PBEsol run on hexagonal Pt2Si (P63/mmc), under 8 GPa pressure (remark: doubtful) finished: c-axis lattice parameter = 5.821 Å, maximum distance from Pt to its first-shell neighbors = 2.911 Å
PBEsol run on rhombohedral LaBi2FeO6 (R3) (remark: doubtful) finished: c-axis lattice parameter = 14.57 Å
PBEsol run on tetragonal V2Al5 (P4/mbm), +1% axial strain in the [100] direction finished: c-axis lattice parameter = 2.692 Å, ρ_calc = 3.611 g/cc, average nearest-neighbor distance = 2.671 Å, minimum first-shell distance around Al = 2.649 Å, maximum distance from Al to its first-shell neighbors = 2.937 Å, ⟨ε_⊥⟩ = -0.175 %
PBEsol run on ZnPtF6 (R-3), -1% uniaxial strain along [11-20] finished: c-axis lattice parameter = 13.78 Å, ρ_calc = 6.342 g/cc, average nearest-neighbor distance = 1.951 Å, minimum first-shell distance around Zn = 2.020 Å, maximum distance from Zn to its first-shell neighbors = 2.023 Å [expt.: unstrained ZnPtF6 (LiSbF6 type, R-3): density = 6.31 g/cm³ (powder); unstrained ZnPtF6 (R-3): a = 4.98, c = 13.82 Å (diffraction)]
PBEsol run on hexagonal MnTe (P63/mmc), (11-20) biaxial strain, ε = +3% (remark: doubtful) finished: c-axis lattice parameter = 6.375 Å, maximum distance from Mn to its first-shell neighbors = 3.188 Å [expt.: unstrained MnTe (NiAs type, P63/mmc): a = 4.12, c = 6.7 Å (composition may deviate from nominal)]
r2SCAN run on SiGe (P-6m2), -0.5% biaxial strain in the (10-10) plane finished: c-axis lattice parameter = 6.420 Å, ρ_calc = 3.955 g/cc, average nearest-neighbor distance = 2.373 Å, minimum first-shell distance around Si = 2.356 Å, maximum distance from Si to its first-shell neighbors = 2.394 Å, (10-10) out-of-plane strain = 0.199 %
PBEsol run on tetragonal HgZnSiSe2S2 (P-4), (110) biaxial strain, ε = +1.5% finished: c-axis lattice parameter = 11.50 Å, ρ_calc = 5.258 g/cc, average nearest-neighbor distance = 2.299 Å, minimum first-shell distance around Se = 2.296 Å, maximum distance from Se to its first-shell neighbors = 2.653 Å, (110) out-of-plane strain = -0.679 %
PBEsol run on tetragonal Sr2TiMoO6 (I4/m), (110) biaxial strain, ε = +1% finished: c-axis lattice parameter = 7.921 Å, ρ_calc = 5.637 g/cc, average nearest-neighbor distance = 2.117 Å, minimum first-shell distance around Mo = 1.955 Å, maximum distance from Mo to its first-shell neighbors = 1.979 Å, (110) out-of-plane strain = -0.532 %
LDA run on orthorhombic NaNbO3 (Pna21), (001) biaxial strain, ε = +3% (remark: doubtful) finished: c-axis lattice parameter = 7.562 Å, average nearest-neighbor distance = 1.977 Å, minimum first-shell distance around Nb = 1.860 Å, maximum distance from Nb to its first-shell neighbors = 2.142 Å, (001) out-of-plane strain = -2.602 %
PBEsol run on hexagonal InCuGa2O4 (P-6m2), (10-10) biaxial strain, ε = +0.8% finished: c-axis lattice parameter = 12.35 Å, ρ_calc = 6.633 g/cc, average nearest-neighbor distance = 1.978 Å, minimum first-shell distance around O = 1.854 Å, maximum distance from O to its first-shell neighbors = 2.278 Å, (10-10) out-of-plane strain = -0.513 %
r2SCAN+D3(BJ) run on rhombohedral Ba2N (R-3m) finished: c-axis lattice parameter = 22.67 Å, ρ_calc = 4.610 g/cc, average nearest-neighbor distance = 2.741 Å [expt.: a = 4.029, c = 22.425 Å (293 K)]
PBE run on tetragonal ordered Ge0.75Si0.25 (P-4m2), +0.75% axial strain in the [100] direction finished: c-axis lattice parameter = 5.668 Å, ρ_calc = 4.422 g/cc, average nearest-neighbor distance = 2.455 Å, minimum first-shell distance around Ge = 2.443 Å, maximum distance from Ge to its first-shell neighbors = 2.490 Å, ⟨ε_⊥⟩ = -0.140 %